Computed values

| Formula | Space group | Case | Functional | Remark | Result | experiment |
|---|---|---|---|---|---|---|
| Na$_2$PtS$_2$ | Cmc2$_1$ | - | r2SCAN+SOC | - | calculated band gap 1.41 eV | - |
| MgZn3F8 | Immm | - | SevenNet-l3i5+D3(BJ) (machine-learned potential) | - | volume 11.8 Å3/atom | - |
| CaHMgP | R$\bar{3}$m | -1% biaxial strain in the (11-20) plane | DFT (r2SCAN) | without LO-TO splitting | highest Γ-point phonon frequency 1189 1/cm | - |
| orthorhombic magnesium silicon nitride | Pna2$_1$ | - | DFT (r2SCAN) | without LO-TO splitting | highest Γ-point phonon frequency 968 1/cm | highest zone-centre phonon = 1026 cm⁻¹ (wurtzite-derived orthorhombic, powder, Raman) |
| CdPb$_2$Sn$_3$Te$_6$ | C2/m | - | PET-MAD-S 1.6 (machine-learned potential) | - | bulk modulus 39 GPa | - |
| TaNbCu2Si4 | P4mm | - | PET-OMAD-S (machine-learned potential) | - | bulk modulus 162 GPa | - |
| AtPZn$_2$ | I$\bar{4}$2d | - | DFT (PBEsol) | - | elastic stiffness constant C$_{13}$ 38.87 GPa; elastic stiffness constant C$_{33}$ 68.68 GPa; elastic stiffness constant C$_{44}$ 26.52 GPa; Poisson's ratio (Voigt–Reuss–Hill average) 0.316; isotropic aggregate V$_P$ 3.473 km/s; S-wave velocity of the polycrystalline material 1.802 km/s | - |
| AgHI$_2$ | I4/mcm | on the lattice of KHI2 | DFT (r2SCAN) | - | average distance from each atom to its closest neighbor 2.376 angstrom; Ag-site bond length averaged over the 8 nearest neighbours 3.685 angstrom | - |